A two-dimensional crystal of Sn3S2Se4 (space group Cm, No. 8) (2 layers thick) was studied in PBE+D3(BJ) (remark: doubtful), where its electron affinity (EA) equals 5.14 eV. the (110) zinc blende ZnS surface (space group F-43m, No. 216) (film 17.1 angstroms in thickness) was studied in PBEsol, where its electron affinity (EA) equals 3.78 eV. When the (110) surface of ZnS (F-43m) is measured, the electron affinity is 3.8 eV ((110) face, photoemission ionisation energy minus band gap).